DFT results

At the rev-vdW-DF2 level, PtSeSO8 (Cm) (+1.6% biaxial strain in the (010) plane) shows an atomic volume of 14.0 Å³/atom. According to DFT-r2SCAN, InAuO2 (P63/mmc) has an atomic volume of 14.7 Å³/atom. According to DFT-PBEsol, ZnRuNb (No. 194) has an atomic volume of 14.7 Å³/atom. According to DFT-PBEsol, BaYF5 (P4/mmm) has an atomic volume of 13.8 Å³/atom. At the PET-MAD-S 1.6 (machine-learned potential) level, Zn2Hg2MgTe5 (No. 160) shows an atomic volume of 32.3 Å³/atom. At the DFT-PBEsol level, GeSi2 (I-4m2) shows an atomic volume of 20.8 Å³/atom. At the DFT-HSE06 level, LiNaCsP (No. 160) shows an atomic volume of 30.6 Å³/atom. At the DFT (LDA) level, Mg4TaNbN6 (C2) shows an atomic volume of 12.0 Å³/atom. At the MACE-MPA-0 (machine-learned potential) level, YTi2Mn3 (P4/mmm) shows an atomic volume of 16.0 Å³/atom. Experiment gives CdS (F-43m) a volume of 24.81 Å³/atom (diffraction). According to DFT-PBEsol, zinc-blende CdS (No. 216) has an atomic volume of 24.8 Å³/atom. According to DFT-HSE06, AlGa2Ir3 (No. 123) (biaxial ε∥ = -0.75%, (001) plane) has an atomic volume of 13.5 Å³/atom. When ZrGeO4 (I41/a) is measured, the volume is 10.41 Å³/atom (diffraction). According to DFT (LDA), ZrGeO4 (I41/a) has an atomic volume of 10.3 Å³/atom. At the r2SCAN-L level, AuAgRh2Hf8 (No. 139) (biaxial ε∥ = -2%, (110) plane) shows an atomic volume of 19.2 Å³/atom. Experiment gives unstrained InP (F-43m) a volume of 25.27 Å³/atom (diffraction). At the GFN1-xTB (tight binding) level, wurtzite InP (No. 186) (uniaxial strain ε = -0.75% along [1-100]) shows an atomic volume of 26.6 Å³/atom. At the LAK level, CdMgTe2 (No. 115) (biaxial ε∥ = +1.2%, (001) plane) shows an atomic volume of 36.3 Å³/atom. At the DFT-HSE06 level, Au2Cs3Br (No. 71) (at 4 GPa) shows an atomic volume of 38.2 Å³/atom.